Calculated properties

Q: What does r²SCAN+rVV10 give for BiInK2S4 [P2/c, monoclinic]?
A: The cell volume per atom is 25.3 Å3/atom.

Q: What does HSE06 give for ordered K0.5Na0.5GaO2 [P222_1, orthorhombic]?
A: The cell volume per atom is 14.2 Å3/atom.

Q: What does r²SCAN give for SnTi2 [P6_3/mmc, hexagonal]?
A: The cell volume per atom is 18.2 Å3/atom.
As measured, it has a volume of 17.81 Å³/atom (diffraction).

Task: estimate the r²SCAN+rVV10 result for Pt2Se3Tl [P-3m1, trigonal].
Answer: cell volume per atom 23.0 Å3/atom